DFT results

zinc-blende BP, under 5 GPa pressure / SevenNet-l3i5+D3(BJ) (machine-learned potential) / volume: 11.0 Å³/atom [lab value: BP (F-43m) at ambient pressure: volume 11.77 Å³/atom (diffraction)]
cubic ordered Zn0.25Cd0.75Se (P-43m) / PBEsol / volume: 26.7 Å³/atom
trigonal SrGe2 / PET-OMAD-S (machine-learned potential) / volume: 24.7 Å³/atom [lab value: volume 25.11 Å³/atom (diffraction)]
tetragonal GaAl2P3 (I-4m2), uniaxial [001] strain of +1.6% / PBEsol / volume: 20.5 Å³/atom
tetragonal ordered AlP0.5Sb0.5 (P-4m2), uniaxial [110] strain of -1.2% / PBEsol / volume: 24.5 Å³/atom
delafossite CuRhO2 (R-3m) / PBEsol / volume: 11.5 Å³/atom [lab value: volume 11.71 Å³/atom (diffraction)]
CaF2-type NiSi2, under 6 GPa pressure / PET-OMAD-S (machine-learned potential) / volume: 12.6 Å³/atom [lab value: NiSi2 (Fm-3m) at ambient pressure: volume 13.17 Å³/atom (diffraction)]
tetragonal LaIrSi3 (I4mm), ε_biax = -1% in the (001) plane / PBE / volume: 18.0 Å³/atom [lab value: unstrained LaIrSi3 (I4mm): volume 17.99 Å³/atom (diffraction)]